rhombohedral Mg2Ti3AlS8 (R-3m, rhombohedral), neutral Ti vacancy, 28-atom host supercell | r2SCAN+D3(BJ) | density of states within about 0.4 eV of the Fermi energy: 0.274 states/eV per atom | DOS spin polarization near EF: 62.52 % | net magnetic moment of the simulation cell (spin only): 1.995 Bohr magnetons | largest on-site spin moment: 0.602 Bohr magnetons
tetragonal FeZrAs2 (P4/nmm, tetragonal) | LAK | density of states within about 0.4 eV of the Fermi energy: 0.451 states/eV per atom
CdZn6O7 (Imm2), neutral O vacancy (site 2 of 4), 28-atom cell | DFT (LDA) | calculated max. energy gap near EF: 0.482 eV | calculated occupied-unoccupied gap: 0.482 eV
tetragonal HfV2Ga4 (I4/mmm, tetragonal), neutral vanadium antisite on the Hf site, 28-atom host supercell | DFT-PBEsol | density of states within about 0.4 eV of the Fermi energy: 0.531 states/eV per atom | DOS spin polarization near EF: 4.04 % | net magnetic moment of the simulation cell (spin only): 0.643 Bohr magnetons | largest on-site spin moment: 0.894 Bohr magnetons
tetragonal ScPd5As (P4/mmm, tetragonal), Ga replacing As, substituted fraction x = 1/4 | DFT-r2SCAN | a: 3.994 Å | unit cell dimension c: 7.008 Å | doped-site bond distance d_avg, averaged over the 8 nearest neighbours: 2.517 Å | volume change per atom: -0.297 %
Sc2Bi2Sb2Te9, neutral Te vacancy (site 3 of 9) in a sheet, 30-atom host supercell | DFT-HSE06 (remark: doubtful) | E_vac − E_CBM: 4.6 eV
trigonal manganese ditelluride (P-3m1, trigonal), 2D form, 2 monolayers | rVV10+SOC | total magnetic moment per atom: 1.0 Bohr magnetons per atom
monoclinic Zr2MoO6 (C2/m, monoclinic) | MS0 | total magnetic moment per atom: 0.2 Bohr magnetons per atom
HfMo3Se2Te6 (P3m1), Br substituting for Te (site 6 of 6), 1 in 24 | r2SCAN+rVV10 | ΔE_sub: -1.5 eV
orthorhombic Au4In3Sb (Pmm2, orthorhombic) | DFT-HSE06 (remark: doubtful: it relaxed to a cell whose proportions differ from the given one's by over 8%) | ΔHf: -0.2 eV per atom
hexagonal RuCo5Cu2 (P-6m2, hexagonal), Ni replacing Cu, dopant: Ni, 25% | DFT-HSE06 (remark: doubtful: the cells may be in different spin or electronic states, so their differences needn't come from the stated change) | density of states within about 0.4 eV of the Fermi energy: 0.367 states/eV per atom | DOS spin polarization near EF: -29.13 % | net magnetic moment of the simulation cell (spin only): 22.17 Bohr magnetons | largest on-site spin moment: 2.133 Bohr magnetons
tetragonal BaScSn (100) surface (P4/nmm, tetragonal), 9.9 Å thick film | r2SCAN+rVV10 | calculated band-gap energy: 0.0 eV
LaCoIrGe2 (I-4m2), (100) surface, 6.1 Å film | r2SCAN+rVV10 | E_surf: 1.8 J/m^2
hexagonal TaNb2WS8 (P-6m2, hexagonal), P replacing S (site 3 of 4), substituted fraction x = 1/32 | r2SCAN+rVV10+SOC (remark: doubtful: the cells may differ in a second way, such as a distortion that only some of them made, so their differences needn't come from the stated change) | ΔE_sub: 2.2 eV
monoclinic Ba2BiNbO6 (C2/m, monoclinic) | DFT-HSE06 | calculated Eg^dir: 3.166 eV; vs expt.: Ba2BiNbO6 (double perovskite, R-3): smallest direct gap = 3.24 eV (film, UV-vis transmission and reflection)
η-uranium(VI) oxide, Ta replacing U, substituted fraction x = 1/8 | DFT-HSE06 | calculated occupied-unoccupied gap: 2.183 eV | net magnetic moment of the simulation cell (spin only): 1 Bohr magnetons | largest on-site spin moment: 0.682 Bohr magnetons